Simulation summary

cubic Mg4B6O13 [I-43m, #217]
functional: HSE
computed band gap Eg: 6.74 eV

rhombohedral MoTeO6 [R-3, #148]
functional: HSE
computed band gap Eg: 2.88 eV

orthorhombic NaMo2O4F5 [Ama2, #40]
functional: HSE06+D3
computed band gap Eg: 4.49 eV

Mg5Ta4O15 [P3]
functional: DD-RSH-CAM with spin-orbit coupling
computed band gap Eg: 6.69 eV

rhombohedral Cs3In(O2)3 [R32, #155]
functional: HSE
computed band gap Eg: 4.44 eV

orthorhombic NaYSiO4 (sodium yttrium orthosilicate) [Pnma, #62]
functional: HSE
computed band gap Eg: 6.07 eV

orthorhombic AgB3O5 [P2_12_12_1, #19]
functional: HSE
computed band gap Eg: 4.96 eV

monoclinic CaCu2ZrO4 [P2/c, #13]
functional: HSE
computed band gap Eg: 3.55 eV

sulvanite-type copper tantalum selenide
functional: HSE
computed band gap Eg: 2.43 eV
experiment: band gap = 2.35 eV

Zn2SiO4 [I-42d]
functional: HSE
computed band gap Eg: 4.73 eV
experiment: Zn2SiO4 (willemite, R-3): band gap = 5.4 eV

hexagonal WMoS4 [P-6m2, #187]
functional: HSE
computed band gap Eg: 1.35 eV
experiment: WMoS4 (alloy, P63/mmc): band gap = 1.4 eV (photoluminescence at ambient conditions)

SrAlTaO5 [C2/c]
functional: HSE
computed band gap Eg: 5.52 eV